| formula | symmetry | case | method | remark | result | expt. |
|---|---|---|---|---|---|---|
| As4Se4BrClI2 | - | sheet | TPSS | - | hole mass (harmonic mean over directions) 0.951 m_e | - |
| cubic magnesium copper oxide Mg₃CuO₄ | Pm3̄m | - | DFT-PBEsol | - | volume 9.3 Å³ per atom | - |
| cubic BN | F4̄3m | - | PET-OMAD-S (machine-learned potential) | - | volume 5.9 Å³ per atom | volume = 5.91 Å³/atom (diffraction) |
| hexagonal yttrium titanium oxide YTiO₃ | P6₃/mmc | - | vdW-DF2 | doubtful: it includes the strain energy of another functional's geometry | energy relative to the R-3c structure -69.59 meV/atom | - |
| Fe2Ni | P-3m1 | - | DFT-PBE | doubtful | mean distance to the nearest neighbour 2.521 Å | - |
| Sn₃SSe₅ | - | free-standing 2D crystal | DFT-PBEsol | doubtful | electron affinity 5.30 eV | - |
| rhombohedral ordered In₀.₅Ga₀.₂₅Al₀.₂₅Sb | R3m | - | DFT-PBEsol | - | bulk modulus 47 GPa | - |
| cubic intermetallic Sr₄Bi₃ | I4̄3d | [110]–[001] shear strain: +3.6% | DFT-PBE | - | mean distance to the nearest neighbour 3.402 Å; shortest distance from Bi to its first shell of neighbours 3.398 Å; longest distance from Bi to its first shell of neighbours 3.732 Å | - |
| rhombohedral sodium mercury arsenide Na₄HgAs₂ | R3̄m | - | PBE0 | - | calculated smallest direct gap 2.012 eV | - |
| tetragonal strontium titanium nitride SrTiN₂ | P4/nmm | - | DFT-PBE | - | elastic constant C33 179.3 GPa; elastic constant C44 53.74 GPa; Poisson's ratio (Hill average) 0.315 | - |
| alpha-LiAlO₂ | - | +0.75% biaxial strain parallel to (0001) | PBEsol+D3(BJ) | - | calculated band gap 6.26 eV | - |
| monteponite (CdO) | - | - | DFT-PBE | - | density 7.900 g/cm³; mean distance to the nearest neighbour 2.381 Å; lattice constant a 4.762 Å; mean distance from the Cd site to its 6 nearest neighbours 2.381 Å | density = 8150 kg/m³, or 8.15 g/cm³ (cubic, 298 K), a = 4.7 Å |